Computed values

formula	space group	system	functional	remark	calculated band gap [eV]	measured
NbMg2O3	C2/m, no. 12	-	HSE06	doubtful: a missing or small moment may come from starting with too little spin, or none	0.00	-
TmBi2O4Br	P4/mmm	+1.5% biaxial strain in the (001) plane	PBEsol	-	0.00	-
Ba2BiTaO6	C2/m	-1% uniaxial strain along [001]	PBEsol	-	2.42	Ba2BiTaO6 (R-3): band gap 3.2 eV (film, 40 nm, optical absorption)
SrKP	F-43m, no. 216	-	GW (G0W0@HSE06)	-	2.40	-
B2BrI5	Pm, no. 6	-	B1WC	-	3.76	-
1T-TiS2	P-3m1	+1% uniaxial strain along [11-20]	HSE12s	-	0.70	unstrained TiS2 (1T, P-3m1): band gap 0.17 eV
Pb2GeSi7	R3m	-	PBEsol	-	0.00	-
Al3Os4Si	P4/mmm, no. 123	-	PBEsol	-	0.00	-
SrCuIn	C2/m	-	HSE06	-	0.00	-
AuCaSrAs	F-43m, no. 216	-	GW (G0W0@HSE06)	-	0.81	-
Ti6Al2O	P-3m1	on the lattice of Ti6In2O	HSE06	-	0.00	-
PdW4Si5	P4/mmm, no. 123	-	MS-B86bl	-	0.00	-